{"formula": "LaKTe2", "sg": "R-3m, #166", "xc": "PBEsol+D3(BJ)", "hole effective mass (harmonic mean over directions) [mₑ]": 0.470}
{"formula": "Ru2Nb", "sg": "I4/mmm, #139", "case": "on the lattice of MoRu2", "xc": "r2SCAN meta-GGA", "average nearest-neighbor distance [Å]": 2.599, "average nearest-neighbor distance at the 12-coordinate Nb site [Å]": 2.788}
{"formula": "α-CaF2", "case": "+1.5% uniaxial strain along [001]", "xc": "GGA-PBEsol", "calculated minimum direct energy gap [eV]": 7.367, "experimental value": "unstrained CaF2 (Fm-3m): smallest direct gap = 12.1 eV (far-UV reflectance)"}
{"formula": "AgCNi3", "sg": "Pm-3m", "case": "on the lattice of MgCNi3", "xc": "r2SCAN meta-GGA", "density of states N(E) averaged over approximately EF ± 0.2 eV [states/eV per atom]": 0.589, "spin polarisation near the Fermi level [%]": 30.32, "largest local magnetic moment (spin contribution) [Bohr magnetons]": 0.267}
{"formula": "InGaN2", "sg": "R3m, #160", "xc": "r2SCAN meta-GGA", "conduction-band effective mass [mₑ]": 0.08}
{"formula": "NbHfB2", "sg": "R-3m, #166", "xc": "r2SCAN meta-GGA", "mean ρ0 × λ over crystal directions [10⁻¹⁶ Ω m²]": 9.644, "bulk resistivity × MFP, basal plane [10⁻¹⁶ Ω m²]": 9.597, "ρλ along the c-axis [10⁻¹⁶ Ω m²]": 9.739, "νH": 0.249, "polycrystalline P-wave velocity [km/s]": 6.316, "isotropic aggregate VS [km/s]": 3.651}
{"formula": "cubic SrCl2", "xc": "PET-OMat-S (machine-learned potential)", "remark": "without LO-TO splitting", "highest-frequency Γ mode without LO–TO splitting [1/cm]": 171}
{"formula": "YLaO3", "sg": "R-3c, #167", "xc": "GGA-PBEsol", "calculated minimum direct energy gap [eV]": 4.275}
{"formula": "ZnCa2N2", "sg": "I4/mmm, #139", "xc": "HSE06@PBE", "calculated minimum direct energy gap [eV]": 1.977, "experimental value": "smallest direct gap = 1.9 eV (crystalline ZnCa2N2, powder)"}
{"formula": "2H-SiC", "sg": "P6_3mc, #186", "case": "+1.5% shear strain between [0001] and [11-20]", "xc": "GGA-PBE", "conduction-band effective mass [mₑ]": 0.36, "experimental value": "unstrained SiC (α, wurtzite, P63mc): electron mass = 0.6 m_e"}
{"formula": "quartz (SiO2)", "sg": "P3_121, #152", "case": "-2.4% biaxial strain in the (0001) plane", "xc": "non-SCC DFTB (tight binding)", "ΔE vs. the undeformed cell [meV/atom]": 3.604, "half-trace of the in-plane stress tensor (compression negative) [GPa]": -2.050}
{"formula": "CdMgSe2", "sg": "R-3m, #166", "xc": "PET-MAD-S 1.6 (machine-learned potential)", "heat of formation [eV per atom]": -1.0}
{"formula": "rock-salt CaTe", "case": "+2% biaxial strain in the (001) plane, other dimensions held", "xc": "r2SCAN meta-GGA", "ΔE vs. the undeformed cell [meV/atom]": 7.674, "half-trace of the in-plane stress tensor (compression negative) [GPa]": 1.854}
{"formula": "hcp Hf", "sg": "P63/mmc", "case": "at 3 GPa", "xc": "DFT-LDA", "mean atomic volume [Å³ per atom]": 20, "experimental value": "Hf (P63/mmc) at ambient pressure: volume = 22.35 Å³/atom (diffraction)"}
{"formula": "Ru3TaTi2", "sg": "P4/mmm, #123", "xc": "PET-OMat-S (machine-learned potential)", "remark": "without LO-TO splitting", "highest-frequency Γ mode without LO–TO splitting [1/cm]": 309}
{"formula": "Nb2InC MAX phase", "sg": "P63/mmc", "xc": "GGA-PBE", "density of states N(E) averaged over approximately EF ± 0.2 eV [states/eV per atom]": 0.455}
{"formula": "fluorite-type LaH2", "case": "at 5 GPa", "xc": "r2SCAN meta-GGA", "bulk resistivity at room temperature [micro-ohm cm]": 18, "experimental value": "LaH2 (Fm-3m) at ambient pressure: resistivity = 30 μΩ cm (295 K)"}
{"formula": "zinc-blende GaAs", "case": "-1.2% uniaxial strain along [110]", "xc": "GGA-PBEsol", "ΔE vs. the undeformed cell [meV/atom]": 1.161, "tension-positive uniaxial stress [GPa]": -1.355}
{"formula": "cubic BAs", "case": "+3% biaxial strain in the (001) plane, other dimensions held", "xc": "PBE+D4", "conduction-band effective mass [mₑ]": 0.30}
{"formula": "Ca2PI", "sg": "R-3m, #166", "xc": "BLYP+D3(BJ)", "heat of formation [eV per atom]": -1.9}
{"formula": "Nb3VN4", "sg": "P-6m2, #187", "xc": "WC", "density of states N(E) averaged over approximately EF ± 0.2 eV [states/eV per atom]": 0.147}
{"formula": "rock-salt PbSe", "xc": "revPBE", "calculated energy gap [eV]": 0.3, "experimental value": "band gap = 0.27 eV (powder, diffuse reflectance)"}
{"formula": "CdTi2", "sg": "I4/mmm, #139", "xc": "PET-OMAD-S (machine-learned potential)", "heat of formation [eV per atom]": -0.1}
{"formula": "NiB", "sg": "Cmcm", "xc": "r2SCAN meta-GGA", "remark": "without LO-TO splitting", "highest-frequency Γ mode without LO–TO splitting [1/cm]": 796}